Computed values

Within PET-MAD-S 1.6 (machine-learned potential), Mo15Sn2Se19 in #167 (-2% isotropic strain within the (0001) plane) is found to have a volume of 22 Å³/atom.
tripotassium hexafluoroaluminate in #87 was studied in r2SCAN meta-GGA, where its computed band gap equals 7.5 eV.
Within GGA-PBEsol, Y2PdMn3In4 in #115 is found to have a net moment of 1.0 μB/atom.
Within HSE06 hybrid DFT, Ca2ZrO2Se2 in #139 is found to have a computed band gap of 2.9 eV.
WNbS4 in P-6m2 was studied in rev-vdW-DF2, where its volume equals 19 Å³/atom.
Li2TaBiO6 in R3 was studied in HSE06 hybrid DFT, where its computed smallest direct gap equals 3.176 eV and its median energy of the optical transitions equals 7.524 eV.
ZnHg3P8 in #12 (+0.75% isotropic strain within the (100) plane) was studied in r²SCAN+D3(BJ), where its computed band gap equals 0.0 eV.
Lu5Ru4In in P4/mmm (on the lattice of Sc5Ru4In) was studied in HSEsol+SOC, where its computed band gap equals 0.0 eV.
potassium tetrahydridozincate in #139 was studied in DFT-LDA (remark: doubtful), where its hole mass (harmonic mean over directions) equals 0.392 m_e.
Ge2SiC in #160 was studied in OFR2, where its volume equals 16 Å³/atom.
Within r2SCAN meta-GGA, MgY2Pd3 in P4/mmm is found to have an energy of formation of -0.8 eV/atom.
Within DFT-LDA, TiSn3S8 in #156 is found to have a hole mass (harmonic mean over directions) of 1.318 m_e.
Mg2CrN3 in #15 was studied in GGA-PBEsol (remark: without LO-TO splitting), where its top optical phonon equals 780 cm-1.
C7H6N4Te in #2 was studied in DFT-LDA, where its mean electron mass equals 3.75 m_e.
MgV2O2F8 in #12 was studied in HSE06+D3, where its shortest distance from F to its first shell of neighbours equals 1.794 Å and its longest distance from F to its first shell of neighbours equals 1.991 Å.
Within vdW-DF2, carbon diselenide in #167 is found to have an energy of formation of 0.5 eV/atom.
Ir4SiGe in Pmn21 was studied in r²SCAN+rVV10, where its computed band gap equals 0.0 eV.
LaCoSb in #109 was studied in r²SCAN+rVV10, where its energy of formation equals -0.6 eV/atom.
Mg4MnSTe4 in I-4 was studied in GGA-PBEsol, where its net moment equals 0.5 μB/atom.
In experiments on UO2Cl2 (Pnma), the formation enthalpy is -1243.2 kJ/mol (powder, 298.15 K, solution calorimetry). uranyl dichloride in #166 was studied in rVV10, where its energy of formation equals -2.5 eV/atom.
HfTi7O16 in #1 (-2% [001] uniaxial strain) was studied in r2SCAN meta-GGA, where its volume equals 11 Å³/atom.
As measured, MgTiO3 (R-3) has a bulk modulus of 161 GPa (single crystal, high-pressure single-crystal X-ray diffraction). magnesium titanium trioxide in #63 (at the lattice parameters of MgSiO3) was studied in SevenNet-0 (machine-learned potential), where its bulk modulus equals 285 GPa.
Within r2SCAN meta-GGA, D024 TiPt3 in #194 (+1.12% shear deformation between [0001] and [11-20]) is found to have a mean distance to the nearest neighbour of 2.759 Å, a shortest distance from Ti to its first shell of neighbours of 2.757 Å and a longest distance from Ti to its first shell of neighbours of 2.790 Å.
Within r²SCAN-L, ScGa2AlN4 in #82 is found to have a volume of 12 Å³/atom.
Within GGA-PBEsol, W5Ge in #65 is found to have a density of states within about 0.2 eV of the Fermi level of 0.700 states/eV per atom.
Within r2SCAN meta-GGA, IrPt3 in #129 is found to have a density of states within about 0.2 eV of the Fermi level of 1.389 states/eV per atom.
Ga3Se4 in #166 was studied in r2SCAN meta-GGA (remark: doubtful: it includes the strain energy of another functional's geometry), where its energy of formation equals -0.5 eV/atom.
vanadium(II) selenide in #194 (+2.4% isotropic strain within the (10-10) plane) was studied in v2-sregTM (remark: not the ground state), where its net moment equals 1.5 μB/atom.
MnFeGe2 in P4/mmm (-0.75% biaxial strain in the (100) plane) was studied in DFT-LDA, where its net moment equals 0.0 μB/atom.
Within GGA-PBEsol, Ru2MoNiAl4 in #99 (remark: without LO-TO splitting) is found to have a top optical phonon of 363 cm-1.
Within SevenNet-0 (machine-learned potential), Sr2ZrPbO6 in #14 is found to have an energy of formation of -2.5 eV/atom.
Within rev-vdW-DF2, SnSi3As4S4 in #1 is found to have a mean electron mass of 0.43 m_e.